Simulation summary

* InAgTl2F6 (Fm-3m, cubic): HSE06 computed band gap 3.9 eV
* NiLaGe3 (I4mm, tetragonal): r²SCAN computed band gap 0.0 eV
* C6H7BrN2O2 (Fdd2, orthorhombic): HSE06 computed band gap 3.1 eV
* CdBiKCl6 (P-31c, trigonal): HSE06 computed band gap 5.0 eV
* PtY2As2 (P63mc, hexagonal): HSE06 computed band gap 0.0 eV
* Rb6Pd3Br4Cl8 (Amm2): HSE06 computed band gap 2.8 eV
* FrCa(CO3)F (P-62m): HSE06 computed band gap 6.1 eV
* B1 yttrium bismuthide: HSE06 computed band gap 0.0 eV [lab value: band gap 0 eV (metallic, no gap)]
* NiAg2K3Br9 (P21/m, monoclinic): HSE06 computed band gap 0.0 eV
* BiZnO2F (P21/m): HSE06 computed band gap 4.4 eV
* Cu2CdSiTeSe3 (Cm): HSE06 computed band gap 1.4 eV
* Na3YF7 (Cm): HSE06 computed band gap 0.0 eV